GGA-PBE gives BHfLuO$_{5}$ (space group C2/c) a total magnetic moment per atom of 0.00 μ_B/atom.
r²SCAN gives NaPb$_{2}$Se$_{3}$ (space group Immm) a total magnetic moment per atom of 0.00 μ_B/atom.
r²SCAN+rVV10 predicts that LiLuO$_{2}$ (space group I4$_{1}$/amd) has a total magnetic moment per atom of 0.00 μ_B/atom.
r²SCAN+rVV10 predicts that Na2Ti2TeO8 (space group P43212) has a total magnetic moment per atom of 0.00 μ_B/atom.
r²SCAN predicts that KSe$_{3}$Ta (space group P2$_{1}$/c) has a total magnetic moment per atom of 0.00 μ_B/atom.
GGA-PBE predicts that BCoCr (space group Ima2) has a total magnetic moment per atom of 0.00 μ_B/atom.
r²SCAN+rVV10 predicts that B$_{2}$LaO$_{6}$Rh (space group R$\bar{3}$) has a total magnetic moment per atom of 0.00 μ_B/atom.
r²SCAN gives Li3Cu5S5 (space group P3m1) a total magnetic moment per atom of 0.00 μ_B/atom.
r²SCAN predicts that As$_{2}$Ca$_{2}$MgMn$_{2}$O$_{2}$ (space group I4/mmm) has a total magnetic moment per atom of 0.00 μ_B/atom.
r²SCAN predicts that La$_{5}$NiSn$_{2}$ (space group Fmmm) (remark: the magnetic order is undecided) has a total magnetic moment per atom of 0.11 μ_B/atom.
r²SCAN predicts that CaNiPt (space group Imma) has a total magnetic moment per atom of 0.00 μ_B/atom.
r²SCAN+rVV10 gives Mn2O3(OH) (space group P21/m) a total magnetic moment per atom of 0.14 μ_B/atom.
r²SCAN+rVV10 gives SrRhP (space group P-6m2) a total magnetic moment per atom of 0.00 μ_B/atom.
GGA-PBE gives B$_{2}$Li$_{2}$Zn (space group P$\bar{6}$m2) a total magnetic moment per atom of 0.00 μ_B/atom.
r²SCAN+U predicts that Cs2MoF6 (space group I4/mmm) has a total magnetic moment per atom of 0.22 μ_B/atom.
r²SCAN+rVV10 gives ClOTh (space group R$\bar{3}$m) a total magnetic moment per atom of 0.00 μ_B/atom.
PBE0 gives ScF3 (space group P6/mmm) a total magnetic moment per atom of 0.00 μ_B/atom.
r²SCAN+U+rVV10 gives BrFeMoO$_{4}$ (space group P4/nmm) a total magnetic moment per atom of 0.00 μ_B/atom.
GGA-PBE predicts that B$_{3}$Nb$_{2}$ (space group P4/mbm) has a total magnetic moment per atom of 0.00 μ_B/atom.
Experimentally, BaFeO3 (cubic perovskite, Pm-3m) has a saturation moment per atom of 0.7 μB (powder, in a saturating field, magnetisation). r²SCAN+U gives 6H-BaFeO$_{3}$ (space group P6$_{3}$/mmc) a total magnetic moment per atom of 0.00 μ_B/atom.
r²SCAN+U predicts that johannsenite (CaMnO$_{6}$Si$_{2}$) has a total magnetic moment per atom of 0.00 μ_B/atom.
GGA-PBE predicts that KNO3 (space group Pccn) has a total magnetic moment per atom of 0.00 μ_B/atom.
r²SCAN+rVV10 predicts that PtVO4 (space group I41md) has a total magnetic moment per atom of 0.00 μ_B/atom.
r²SCAN predicts that La2CuRuO6 (space group P-1) has a total magnetic moment per atom of 0.20 μ_B/atom.
GGA-PBE gives Cs$_{2}$I$_{6}$Sr (space group P4/mnc) a total magnetic moment per atom of 0.00 μ_B/atom.
r²SCAN+U predicts that CaLi$_{2}$O$_{4}$Ti (space group Pmn2$_{1}$) has a total magnetic moment per atom of 0.00 μ_B/atom.
rev-vdW-DF2 gives F$_{3}$LiPb (space group R$\bar{3}$) a total magnetic moment per atom of 0.00 μ_B/atom.
HSE gives C$_{2}$MgO$_{6}$Sr (space group R$\bar{3}$) a total magnetic moment per atom of 0.00 μ_B/atom.
r²SCAN predicts that H$_{8}$Mg$_{2}$MnSr (space group P$\bar{3}$m1) has a total magnetic moment per atom of 0.00 μ_B/atom.
r²SCAN gives Ni$_{4}$Si$_{7}$Zr$_{4}$ (space group I4/mmm) a total magnetic moment per atom of 0.00 μ_B/atom.
r²SCAN+rVV10 predicts that O$_{2}$PbPd (space group Imma) has a total magnetic moment per atom of 0.00 μ_B/atom.
HSE predicts that C$_{2}$Li$_{2}$O$_{6}$Zn (space group P1) has a total magnetic moment per atom of 0.00 μ_B/atom.